First-principles data

Within DFT-LDA, MgYPt4 (F-43m) is found to have an average volume per atom of 17 Å³/atom.

Within N12, Ta6C5 (C2/m) is found to have an average volume per atom of 12 Å³/atom.

In the lab, LuPd2Sn (Fm-3m) shows a volume of 18.34 Å³/atom (diffraction). Within DFT (r2SCAN), full-Heusler LuPd2Sn is found to have an average volume per atom of 19 Å³/atom.

Within hybrid DFT (HSE06), ErTlSe2 (R-3m) is found to have an average volume per atom of 29 Å³/atom.

Within DFT (r2SCAN), ordered Sn0.5Si0.5O2 (I-4) (under 2.5 GPa) is found to have an average volume per atom of 16 Å³/atom.

Cd2Al2Se3Te2 (P-3m1) was studied in r²SCAN+D3(BJ), where its average volume per atom equals 27 Å³/atom.

Zr2Sn3S10 (P-3m1) was studied in r²SCAN+D3(BJ), where its average volume per atom equals 23 Å³/atom.

In the lab, unstrained Nb4N5 (I4/m) shows a volume of 11.28 Å³/atom (diffraction). Within hybrid DFT (HSE06), Nb4N5 (I4/m) (+1.6% biaxial strain parallel to (001)) is found to have an average volume per atom of 11 Å³/atom.

Si3H12GaN (R3m) was studied in HSE06+D3, where its average volume per atom equals 12 Å³/atom.

As measured, unstrained CdO (Fm-3m) has a volume of 12.94 Å³/atom (diffraction). Within mBEEF, CdO (Fm-3m) (-0.75% biaxial strain parallel to (110)) is found to have an average volume per atom of 13 Å³/atom.

Within HISS, MnRh2Al3 (P4/mmm) is found to have an average volume per atom of 14 Å³/atom.

WVGeSi3 (Cm) was studied in SOGGA11, where its average volume per atom equals 14 Å³/atom.